Simulation summary

Task: estimate the DFT (PBEsol) result for FeB-type TiSi (Pnma, #62) (biaxial ε∥ = -0.8%, (010) plane).
Answer: volume per atom 14.4 A^3/atom

Q: What does GW (G₀W₀@PBE) give for KLiAu2S2 (Amm2)?
A: The theoretical min. direct gap is 3.118 eV.

Task: estimate the DFT (PBEsol) result for Pb1 Te2 Zn1 (R3m, #160).
Answer: formation enthalpy -0.21 eV atom⁻¹

Task: estimate the DFT (LDA) result for CdI2-type HfS2.
Answer: CBM effective mass 0.53 m0

Task: estimate the MACE-MPA-0+D3(BJ) (machine-learned potential) result for anatase HfO2.
Answer: volume per atom 14.1 A^3/atom
Experimentally, HfO2 (P21/c) has a volume of 11.53 Å³/atom (diffraction).

Task: estimate the RPBE result for MnFeCo3Pd3 (P4mm) (+0.8% biaxial strain in the (001) plane).
Answer: electronic DOS in a window of about ±0.2 eV centered on the Fermi energy 0.932 states/eV per atom, spin polarisation in the vicinity of the Fermi level -65.16 % and highest spin moment of any atom 3.752 μ_B

Task: estimate the DFT (PBE) result for zinc-blende SiC (biaxial ε∥ = +1%, (001) plane).
Answer: static relative permittivity 10.4
When unstrained SiC (3C, F-43m) is measured, the static permittivity is 9.7 (298 K).

Q: What does DFT (PBEsol) give for Cd5 Pb1 S2 Se4 (Cm, #8)?
A: The volume per atom is 28.5 A^3/atom.

Task: estimate the DFT (PBEsol) result for Gd1 Pt2 Sb2 Y1 (R3m, #160).
Answer: highest spin moment of any atom 6.818 μ_B

Q: What does DFT (PBEsol) give for As1 Ga3 In1 P3 (Amm2, #38)?
A: The volume per atom is 22.3 A^3/atom.

Task: estimate the PBEsol+D3(BJ) result for wurtzite GaN (P63mc, #186).
Answer: volume per atom 11.7 A^3/atom
In experiments on it, the volume is 11.52 Å³/atom (diffraction).

Task: estimate the PET-OMat-S (machine-learned potential) result for AgAuSn6Bi2 (P2).
Answer: lowest zone-center optical phonon frequency (negative if imaginary) 23.00 cm⁻¹

Q: What does hybrid DFT (HSE06) give for Al1 B1 N2 (R3m, #160)?
A: The theoretical min. direct gap is 5.296 eV.

Q: What does CHGNet 0.3.0 (machine-learned potential) give for Mn1 O6 Sn1 Ti2 (R3, #146) (biaxial ε∥ = +1%, (0001) plane)?
A: The volume per atom is 12.0 A^3/atom.

Task: estimate the DFT (PBE) result for InGaN2 (Cm) (+1.5% uniaxial strain along [100]) (remark: doubtful: the gap is so narrow that the bands may be inverted).
Answer: harmonic mean of the directional hole effective masses 0.125 m0

Q: What does rSCAN give for SiSn (Cm) (remark: doubtful)?
A: The electronic DOS in a window of about ±0.2 eV centered on the Fermi energy is 0.036 states/eV per atom.

Task: estimate the DFT (PBEsol) result for Cu2 P2 Zn1 (I4/mmm, #139).
Answer: ρ 5.930 g cm⁻³, nearest-neighbor distance averaged over all atoms 2.387 angstrom, a 3.880 angstrom, unit-cell parameter c 9.465 angstrom and Zn-site bond length averaged over the 16 nearest neighbours 3.005 angstrom

Q: What does DFT (PBEsol) give for HfMoO5 (I4mm) (at 5 GPa)?
A: The a is 5.233 angstrom, the unit-cell parameter c is 9.380 angstrom, the ρ is 4.583 g cm⁻³, the nearest-neighbor distance averaged over all atoms is 1.835 angstrom, the min. Hf–1NN distance is 1.944 angstrom and the longest Hf–X distance (X = first-shell neighbor) is 1.990 angstrom.

Task: estimate the PET-OMAD-S (machine-learned potential) result for Mg6Se5Te (R3) (remark: without LO-TO splitting).
Answer: highest optical phonon frequency at Γ 294 cm⁻¹

Task: estimate the HSE06@PBE result for Al1 In5 P6 (P-4m2, #115) (uniaxially strained by +2.4% along [001]).
Answer: theoretical min. direct gap 1.316 eV

Task: estimate the SevenNet-0 (machine-learned potential) result for a sheet of I1 Tl1 (both in-plane lattice constants changed by +1%) (remark: without LO-TO splitting).
Answer: highest optical phonon frequency at Γ 79 cm⁻¹

Q: What does DFT (PBE) give for C15 HfCo2?
A: The a is 6.893 angstrom, the ρ is 12.02 g cm⁻³ and the nearest-neighbor distance averaged over all atoms is 2.577 angstrom.
Experimentally, it has a = 6.918 Å (C15 Cu2Mg type).

Task: estimate the DFT (PBE) result for O2 Ti1 (P41212, #92) (at a pressure of 4.5 GPa).
Answer: ρ 3.002 g cm⁻³, nearest-neighbor distance averaged over all atoms 1.813 angstrom and minimum distance from Ti to any other atom 1.813 angstrom
In the lab, O2 Ti1 (phase not stated) at ambient pressure shows a density of 4.2 g/cm³ (300 K).

Q: What does DFT (r2SCAN) give for HgZnSTe (R3m)?
A: The volume per atom is 27.1 A^3/atom.